Q: What does r2SCAN+U+rVV10 give for NiAs2O6 (P-31m)?
A: The largest local moment is 1.75 μB, the net magnetization is 0.00 T and the lowest energy among non-FM spin configurations, referenced to FM is -7 meV per magnetic atom.
Experimentally, it has an ordered moment of 2.11 μB (for Ni, neutron powder diffraction).

Task: estimate the Ziman's formula (on r2SCAN's electron-phonon coupling, with PBEsol's spin-orbit correction) result for Hf4ZrAl3C7 (P3m1) (spin-orbit: if heavy).
Answer: temperature coefficient of the phonon-limited resistivity at 300 K (r2SCAN, with any spin-orbit correction) 0.475 % per K

Q: What does r²SCAN give for the (0 1 1) facet of ScGa<sub>2</sub> (Imma, No. 74)?
A: The specific surface energy is 1.16 J/m2.

Task: estimate the r²SCAN result for YBC (Cmcm).
Answer: E<sub>form</sub> -0.56 eV per atom

Task: estimate the G0W0@r2SCAN result for CaScAg2 (P4/mmm) (start: r²SCAN).
Answer: G0W0 electron lifetime at 2 eV 3.8 fs, electron inelastic mean free path λ at 2 eV in the G0W0 approximation 0.7 nm, hot-hole lifetime at 2 eV (G0W0) 3.4 fs, hot-hole inelastic mean free path λ<sub>h</sub> at 2 eV from one-shot GW 2.0 nm and electron inelastic mean free path λ at 5 eV in the G0W0 approximation 0.3 nm

Q: What does HSE06 give for SrMo<sub>2</sub>O<sub>7</sub> (P2<sub>1</sub>/c, No. 14) (temperature: 300)?
A: The HSE06 BTE lattice thermal conductivity κ<sub>L</sub> in the best-conducting direction at 300 K is 0.78 W m-1 K-1, the HSE06-BTE average κ<sub>lat</sub> at 300 K with no isotope scattering is 0.66 W m-1 K-1, the four-phonon scattering fraction for heat-carrying phonons at 300 K (BTE, HSE06) is 32.1 %, the Λ<sub>50</sub> at 300 K (phonon BTE, HSE06) is 3.4 nm, the BTE-calculated a-axis lattice thermal conductivity κ<sub>L</sub> at T = 300 K at the HSE06 level is 0.75 W m-1 K-1 and the κ<sub>L</sub> along b at 300 K (BTE, HSE06) is 0.58 W m-1 K-1.

Task: estimate the r²SCAN result for GdLuO<sub>3</sub> (Pba2, No. 32).
Answer: volume 14.8 Å3/atom

Q: What does r²SCAN give for SrLaC<sub>4</sub> (C2/m, No. 12)?
A: The lowest of the three principal plasma energies is 2.65 eV, the ratio of the two largest principal plasma energies (smaller/larger) is 0.84, the solar absorptance of a flat surface is 51 %, the visible light transmission (VLT) at 10 nm film thickness is 95 %, the localised surface plasmon Q factor (−ε<sub>1</sub>/ε<sub>2</sub>) for 633 nm light is 0.86 and the reflectivity R(λ = 633 nm) is 34 %.

Task: estimate the r²SCAN result for Zr4TaN7 (C2/m).
Answer: ε<sub>∞</sub> (r2SCAN) 12.02

Q: What does HSE06 give for MgCdSb4 (F222)?
A: The computed energy gap is 1.05 eV.

Task: estimate the r2SCAN+rVV10 result for the (001) surface of RbAgHgTe2 (Pnma).
Answer: VBM depth below vacuum 4.52 eV

Q: What does r²SCAN give for Ti<sub>4</sub>GeSi<sub>7</sub> (P-1, No. 2)?
A: The volume is 14.4 Å3/atom.

Task: estimate the r2SCAN+rVV10, from the Fermi surface result for KSrHfWO6 (F-43m).
Answer: mean intraband plasma frequency 3.57 eV

Task: estimate the HSE06 result for CeTh<sub>7</sub>O<sub>16</sub> (Fm-3m, No. 225).
Answer: net spin moment 0.00 Bohr magnetons per atom

Task: estimate the HSE06 result for NaSbTe<sub>2</sub> (Fd-3m, No. 227).
Answer: computed lowest direct bandgap 1.55 eV and computed electronic band gap E<sub>g</sub> with SOC included 1.19 eV
Measurements on NaSbTe2 (alloy, Fm-3m) find a band gap of 0.47 eV.

Q: What does r²SCAN give for Au<sub>7</sub>InGa<sub>3</sub>Rh<sub>3</sub>O<sub>14</sub> (P6<sub>3</sub>, No. 173)?
A: The bulk elastic modulus is 174 GPa.

Task: estimate the r²SCAN result for Ca<sub>4</sub>TlPb<sub>3</sub> (P4/mmm, No. 123).
Answer: ratio of the two largest principal plasma energies (smaller/larger) 0.92, solar absorptance of a flat surface 25 %, visible light transmission (VLT) at 10 nm film thickness 56 %, localised surface plasmon Q factor (−ε<sub>1</sub>/ε<sub>2</sub>) for 800 nm light 2.82, reflectivity R(λ = 800 nm) 87 % and difference in %R between polarizations (λ = 800 nm) 4 points

Q: What does r2SCAN+rVV10 give for Ga2Te3 (I-42d)?
A: The net spin moment is 0.00 Bohr magnetons per atom.

Task: estimate the r2SCANh result for Zn<sub>10</sub>Si<sub>9</sub>P<sub>16</sub>Te<sub>4</sub> (I-4, No. 82).
Answer: net spin moment 0.00 Bohr magnetons per atom

Q: What does r²SCAN give for CuNb2BSe2 (P3m1)?
A: The E<sub>form</sub> is -0.69 eV per atom.

Task: estimate the r2SCAN+rVV10 result for Mg<sub>5</sub>Pd<sub>5</sub>Sb (Pmm2, No. 25).
Answer: net spin moment 0.00 Bohr magnetons per atom

Task: estimate the r2SCAN+rVV10 result for potassium metaaluminate (Pna2<sub>1</sub>, No. 33).
Answer: E<sub>form</sub> -2.84 eV per atom
In experiments on KAlO2 (Pbca), the formation enthalpy is -1141 kJ/mol (298 K).

Task: estimate the a model fitted to full electron-phonon transport (PBEsol, on bands fitted to HSE06's) result for KPrCd<sub>2</sub>S<sub>4</sub> (P-3m1, No. 164) (carriers: electrons).
Answer: maximum n-type power factor (direction-averaged, from a model fitted to full matrix elements) 2.3 μW/(cm K²)

Q: What does Meep, on r2SCAN+rVV10 with the gap of HSE06 give for Li<sub>2</sub>PbSiTe<sub>4</sub> (I-42m, No. 121)?
A: The extinction ratio of the wire grid at 248 nm is 32.9 dB and the optical transmission through the wire-grid polarizer (WGP) at 248 nm is 44 %.

Q: What does r2SCAN with the gap of HSE06, with independent particles give for LiZnTiVN<sub>4</sub> (Pc, No. 7)?
A: The film extinction coefficient at 248 nm is 1.60 and the thin-film refractive index (n) at λ = 248 nm is 2.76.

Task: estimate the r2SCAN+rVV10 result for AlGeSi<sub>3</sub>Te (R-3m, No. 166).
Answer: net spin moment 0.00 Bohr magnetons per atom

Task: estimate the HSE06 result for zircon (ZrSiO<sub>4</sub>) (temperature: 300).
Answer: HSE06 BTE lattice thermal conductivity κ<sub>L</sub> in the best-conducting direction at 300 K 23.69 W m-1 K-1, HSE06-BTE average κ<sub>lat</sub> at 300 K with no isotope scattering 21.25 W m-1 K-1, four-phonon scattering fraction for heat-carrying phonons at 300 K (BTE, HSE06) 4.0 %, Λ<sub>50</sub> at 300 K (phonon BTE, HSE06) 50.4 nm, BTE-calculated a-axis lattice thermal conductivity κ<sub>L</sub> at T = 300 K at the HSE06 level 19.43 W m-1 K-1 and κ<sub>L</sub> along b at 300 K (BTE, HSE06) 19.43 W m-1 K-1
As measured, ZrSiO4 (I41/amd) has a thermal conductivity of 0.0401 W/(cm K), or 4.01 W/(m K) (zircon, single crystal, in the basal plane, 318.7 K, natural crystal with some impurity).

Task: estimate the r²SCAN result for RbCu<sub>2</sub>I<sub>2</sub>Br (Imm2, No. 44).
Answer: ε<sub>∞</sub> (r2SCAN) 4.23

Q: What does r²SCAN give for kotulskite (palladium monotelluride)?
A: The theoretical density is 8.84 g/cm3, the energy relative to competing phases is 12 meV per atom and the density of states at the Fermi energy is 0.54 per eV per atom.
In experiments on it, the density is 9.18 g/cm³ (kotulskite, nickeline type).

Task: estimate the r²SCAN result for LiMo<sub>3</sub>N<sub>4</sub> (Pc, No. 7).
Answer: volume 9.7 Å3/atom

Q: What does r2SCAN+rVV10 give for the (2 2 1) facet of La<sub>3</sub>Ag (Pm-3m, No. 221)?
A: The specific surface energy is 0.82 J/m2.

Q: What does r²SCAN give for LaHg<sub>3</sub>P<sub>3</sub> (P6<sub>3</sub>/mmc, No. 194)?
A: The theoretical density is 8.13 g/cm3, the energy relative to competing phases is 155 meV per atom, the cohesion energy is 2.62 eV per atom and the density of states at the Fermi energy is 0.03 per eV per atom.